Formula & Symmetry & Case & Method & Formation energy from the elements [eV atom⁻¹] & observed \\
\hline
FeGa$_2$F$_9$ & P-3m1 & - & r2SCAN+U & -2.80 & - \\
Ca$_2$Fe$_2$O$_5$ & Pmn2$_1$ & - & r2SCAN+U & -2.31 & Ca2Fe2O5 (Pnma): formation enthalpy -2124.2 kJ/mol, or -2.4462 eV/atom (298 K) \\
Cd$_2$Ga$_3$CrO$_8$ & R-3m & - & r2SCAN+U & -1.99 & - \\
Li$_3$HoBr$_6$ & C2/m & - & r2SCAN+rVV10 & -1.89 & - \\
CuBe$_3$GaTe$_5$ & P1 & - & r2SCAN meta-GGA & -0.40 & - \\
CsAuICl$_2$ & I4/mmm & - & HSE06 hybrid DFT & -1.00 & - \\
Li$_2$AgSb & Fm-3m & - & r2SCAN+rVV10 & -0.43 & - \\
monoclinic GePO2F5 & C2, monoclinic & - & r2SCAN meta-GGA & -2.54 & - \\
Mg$_2$Cr$_5$S$_7$ & P1 & - & r2SCAN meta-GGA & -1.06 & - \\
Hf$_5$NiOs$_4$ & P4/mmm & - & r2SCAN meta-GGA & -0.69 & - \\
AuMo$_2$S$_4$Br & Cmm2 & - & r2SCAN+rVV10 & -0.74 & - \\
Bi$_3$SeS$_2$I$_3$ & P31m & - & r2SCAN+D4 & -0.47 & - \\
MnUF6 & R-3 & - & r2SCAN meta-GGA & -3.56 & - \\
KCuBr$_4$ & P2$_1$/c & - & r2SCAN+rVV10 & -0.83 & - \\
HoNiO$_3$ perovskite & Pnma & - & DFT (PBE) & -2.20 & - \\
KZnAs & I4$_1$md & - & r2SCAN+rVV10 & -0.44 & - \\
Na$_2$(OH)$_2$·H$_2$O & Cm & - & r2SCAN+D3 & -1.33 & - \\
BiTeI & Pnma & - & r2SCAN+rVV10 & -0.38 & BiTeI (P3m1): formation enthalpy -82.58 kJ/mol (298 K, EMF data of Aliev and Babanly 2008) \\
NaCrTe2 & R-3m & - & r2SCAN meta-GGA & -0.75 & - \\
LiUO$_3$ & Cmcm & - & r2SCAN meta-GGA & -3.08 & LiUO3 (R3c): formation enthalpy -1522.3 kJ/mol (298.15 K) \\
H$_3$IO$_2$ & P2$_1$ & - & r2SCAN+D4 & -0.77 & - \\
MoGaB & Pmma & - & r2SCAN meta-GGA & -0.21 & - \\
Hf$_4$NiSi$_4$ & C2/m & - & r2SCAN meta-GGA & -0.88 & - \\
K$_3$Cu$_3$AlF$_{12}$ & R-3m & - & r2SCAN+rVV10 & -2.32 & - \\
YVO$_4$ & P4/nbm & no spin & DFT (PBE) & -2.94 & - \\
CsBrCl & I4/mmm & - & r2SCAN meta-GGA & -1.54 & - \\
MgTi$_2$O$_2$(AsO$_4$)$_2$ & P2$_1$/c & - & r2SCAN meta-GGA & -2.38 & - \\
PNH2I4 & P1 & - & optB86b-vdW & 0.00 & - \\
KSnAs & P6$_3$mc & - & r2SCAN meta-GGA & -0.50 & - \\
Sr$_2$CaBr$_6$ & P321 & - & r2SCAN+rVV10 & -2.35 & - \\
LiMn$_2$SbO$_6$ & R3 & - & r2SCAN meta-GGA & -1.95 & - \\
Be2GaPTe2 & P63mc & - & r2SCAN meta-GGA & -0.46 & - \\